{"compound": "NiCs₂IClBr₂", "space_group": "#6", "method": "r2SCAN", "average volume per atom [Å³ per atom]": 42.2}
{"compound": "InMg₂SrGe", "space_group": "#107", "method": "PET-OMat-S (machine-learned potential)", "average volume per atom [Å³ per atom]": 26.1}
{"compound": "CO₂-III", "space_group": "#64", "system": "+0.75% biaxial strain in the (010) plane", "measured": "unstrained CO2 (Pa-3): volume 14.82 Å³/atom (150 K, diffraction)", "method": "r2SCAN+D3(BJ)", "average volume per atom [Å³ per atom]": 14.1}
{"compound": "CrTiP", "space_group": "#189", "measured": "volume 12.96 Å³/atom (diffraction)", "method": "MACE-MPA-0 (machine-learned potential)", "average volume per atom [Å³ per atom]": 12.8}
{"compound": "Cd₄MgS₃Se₂", "space_group": "#160", "method": "PBEsol", "average volume per atom [Å³ per atom]": 25.6}
{"compound": "ZnIr₂YLa", "space_group": "#59", "system": "at 4.5 GPa", "method": "BEEF-vdW", "average volume per atom [Å³ per atom]": 20.7}
{"compound": "ZnHg₂Mg₂Te₅", "space_group": "#119", "system": "+1% biaxial strain in the (001) plane", "method": "OFR2", "average volume per atom [Å³ per atom]": 32.7}
{"compound": "C₆H₁₁F₆N₂P", "space_group": "#14", "system": "at 2 GPa", "measured": "C6H11F6N2P (P21/c) at ambient pressure: volume 9.88 Å³/atom (173 K, diffraction)", "method": "r2SCAN+D3(BJ)", "average volume per atom [Å³ per atom]": 8.3}
{"compound": "Pd2Ni2GeSi", "space_group": "P4mm", "method": "r2SCAN", "average volume per atom [Å³ per atom]": 13.0}
{"compound": "LiAg₉", "space_group": "#47", "method": "GFN1-xTB (tight binding)", "average volume per atom [Å³ per atom]": 18.6}
{"compound": "Mg2C", "space_group": "Fm-3m", "system": "-1% uniaxial strain along [111]", "method": "r2SCAN", "average volume per atom [Å³ per atom]": 13.2}
{"compound": "La2PdCuO6", "space_group": "R-3", "method": "SevenNet-l3i5 (machine-learned potential)", "average volume per atom [Å³ per atom]": 12.6}
{"compound": "Co₃Ti₂Ge", "space_group": "#194", "method": "SevenNet-0 (machine-learned potential)", "average volume per atom [Å³ per atom]": 12.9}
{"compound": "tetragonal Ru₂Si₃", "measured": "volume 13.47 Å³/atom (diffraction)", "method": "r2SCAN", "average volume per atom [Å³ per atom]": 13.8}
{"compound": "NiPt₂Fe₃Mn₂", "space_group": "#25", "system": "at 6 GPa", "method": "SevenNet-0 (machine-learned potential)", "remark": "not the ground state; doubtful: it relaxed to a cell whose proportions differ from the given one's by over 8%", "average volume per atom [Å³ per atom]": 12.1}
{"compound": "Au₃Li₂Ce", "space_group": "#123", "method": "PBEsol", "average volume per atom [Å³ per atom]": 17.1}
{"compound": "Ba₂N", "space_group": "#166", "measured": "volume 35.03 Å³/atom (293 K, diffraction)", "method": "vdW-DF3-opt2", "average volume per atom [Å³ per atom]": 34.0}
{"compound": "perovskite TiCdO₃", "space_group": "#62", "system": "+0.8% uniaxial strain along [001]", "measured": "unstrained TiCdO3 (Pna21): volume 11.03 Å³/atom (diffraction)", "method": "PET-OMAD-S (machine-learned potential)", "average volume per atom [Å³ per atom]": 10.9}
{"compound": "Pb₃Cd₅S₇Te", "space_group": "#8", "method": "SG4", "average volume per atom [Å³ per atom]": 26.8}
{"compound": "C₇H₈O₂Te", "space_group": "#2", "method": "rVV10", "average volume per atom [Å³ per atom]": 10.6}
{"compound": "Cs3Fe2NiF9", "space_group": "C2", "method": "PBE+U", "average volume per atom [Å³ per atom]": 17.8}
{"compound": "PdCo₄Ni", "space_group": "#156", "method": "r2SCAN", "average volume per atom [Å³ per atom]": 11.5}
{"compound": "SnAgY", "space_group": "#186", "method": "r2SCAN", "average volume per atom [Å³ per atom]": 23.8}
{"compound": "Co₂Si", "space_group": "#194", "measured": "Co2Si (Pnma): volume 10.89 Å³/atom (diffraction)", "method": "PET-OMat-S (machine-learned potential)", "average volume per atom [Å³ per atom]": 10.7}
{"compound": "Ir₆TiZr", "space_group": "#225", "method": "LDA", "average volume per atom [Å³ per atom]": 14.4}
{"compound": "Pt₂HfSe₆", "space_group": "#12", "method": "optPBE-vdW", "average volume per atom [Å³ per atom]": 24.2}
{"compound": "CoMn₂Ge", "space_group": "#123", "system": "+3% biaxial strain in the (001) plane", "method": "HSE12", "remark": "doubtful: it relaxed to a cell whose proportions differ from the given one's by over 8%", "average volume per atom [Å³ per atom]": 15.7}
{"compound": "RuMn₄Hf₅", "space_group": "#123", "method": "MACE-MPA-0 (machine-learned potential)", "average volume per atom [Å³ per atom]": 16.2}
{"compound": "Ga2Al4N3P3", "space_group": "P3m1", "method": "PET-MAD-S 1.6 (machine-learned potential)", "average volume per atom [Å³ per atom]": 15.0}
{"compound": "NaSrLaBr6", "space_group": "P3", "method": "PET-MAD-S 1.6 (machine-learned potential)", "average volume per atom [Å³ per atom]": 29.3}
{"compound": "HfZrVTe6", "space_group": "Cm", "system": "no spin", "method": "rVV10", "average volume per atom [Å³ per atom]": 29.5}
{"compound": "Sn₂SrBaH₁₂", "space_group": "#166", "method": "PBEsol", "average volume per atom [Å³ per atom]": 11.9}